Simulation summary

Formula & Space group & Case & Method & Remark & Result & expt. \\
\hline
InGaAs2 & R-3m & on the lattice of InGaSb2 & r2SCAN & - & mean distance to the nearest neighbour 2.914 Å; mean distance from the As site to its 6 nearest neighbours 2.962 Å & - \\
ordered Al$_{0.75}$In$_{0.25}$ & #221 & (111)-plane biaxial strain: -1.5% & LDA & - & calculated band gap 0.00 eV & - \\
Al$_2$As$_3$GaInP & #6 & (001)-plane biaxial strain: +0.5% & MS2 & doubtful & hole mass (harmonic mean over directions) 0.228 m_e & - \\
CuAu-ordered AgInSe$_2$ & #115 & (110)-plane biaxial strain: +1.5% & MACE-MPA-0+D3(BJ) (machine-learned potential) & - & volume 27.9 Å³/atom & unstrained AgInSe2 (I-42d): volume = 27.27 Å³/atom (diffraction) \\